{"compound": "Bi2Se3", "space_group": "Cm", "experimental value": "Bi2Se3 (rhombohedral tetradymite, R-3m): static permittivity 113 (in the basal plane)", "method": "r2SCAN+rVV10", "static dielectric constant κ": 311.2}
{"compound": "B4HfMn2", "space_group": "Immm", "method": "r2SCAN", "ρ [g/cm^3]": 8.53, "energy relative to competing phases [meV per atom]": 97, "atomization energy per atom [eV atom⁻¹]": 6.00, "D(E_F) [per eV per atom]": 0.27}
{"compound": "Br3ClLi2O4", "space_group": "P2", "method": "r2SCAN+rVV10", "volume [Å3/atom]": 20.4}
{"compound": "CaCo2Y2", "space_group": "R-3m", "method": "PBEsol", "remark": "the magnetic order is undecided", "maximum local magnetic moment [μ_B]": 0.30, "saturation magnetic polarisation J_s [T]": 0.03, "modulus of the electron spin polarization P(E_F) [%]": 42, "energy advantage of parallel spin alignment over the best alternative arrangement [meV per magnetic atom]": 0.0}
{"compound": "Be6F30GeK8Li6", "space_group": "P3", "method": "r2SCAN+rVV10", "volume [Å3/atom]": 15.4}
{"compound": "AlGaO3", "space_group": "R3c", "experimental value": "AlGaO3 (alloy, R-3c): band gap 6.45 eV (film, XPS energy-loss onset)", "method": "HSE06", "calculated minimum vertical gap between the valence and conduction bands [eV]": 6.01, "ρ [g/cm^3]": 5.33, "energy relative to competing phases [meV per atom]": 20}
{"compound": "chalcopyrite GeSb2Zn", "space_group": "I-42d", "method": "r2SCAN+rVV10", "principal component of the electric field gradient at the antimony nucleus [10²¹ V/m²]": -28.38, "η_Q(Sb)": 0.68, "position of the highest-frequency Sb-121 NQR line [MHz]": 103.86}
{"compound": "ZrTaTe6", "space_group": "P21/m", "method": "r2SCAN+rVV10", "ρ [g/cm^3]": 7.51, "energy relative to competing phases [meV per atom]": 21, "atomization energy per atom [eV atom⁻¹]": 4.24, "D(E_F) [per eV per atom]": 0.31}
{"compound": "O25Ra10V6", "space_group": "P-6", "method": "r2SCAN", "formation energy per atom [eV atom⁻¹]": -3.03}
{"compound": "As4Ga4TeZn", "space_group": "Imm2", "method": "HSE06", "calculated minimum vertical gap between the valence and conduction bands [eV]": 1.32}
{"compound": "NbPdZn2", "space_group": "Fm-3m", "system": "compare: mixture", "method": "RPBE against the same mixture", "RPBE energy relative to the mixture of competing phases [meV per atom]": 233}
{"compound": "elpasolite BiCl6Cs2Na", "experimental value": "optical gap 3.1 eV (powder, diffuse reflectance)", "method": "HSE06", "calculated band gap E_g [eV]": 4.69}
{"compound": "Mo2O7Tl2", "space_group": "P-1", "method": "r2SCAN+rVV10", "volume [Å3/atom]": 16.9}
{"compound": "BaPPt", "space_group": "P2_13", "method": "r2SCAN, for the best-conducting or the mean polarisation", "remark": "above a zero of ε1 at 0.24 eV that is too damped to count", "lowest plasmon excitation energy (polarization-averaged or polarized along the best-conducting direction) [eV]": 12.40}
{"compound": "BaCaCdSb2", "space_group": "Cmc2_1", "method": "HSE06", "calculated minimum vertical gap between the valence and conduction bands [eV]": 1.04}
{"compound": "C14 Be2V", "experimental value": "density 3.8 g/cm³ (specific gravity)", "method": "r2SCAN", "ρ [g/cm^3]": 3.94, "energy relative to competing phases [meV per atom]": -56, "atomization energy per atom [eV atom⁻¹]": 4.34, "D(E_F) [per eV per atom]": 0.53}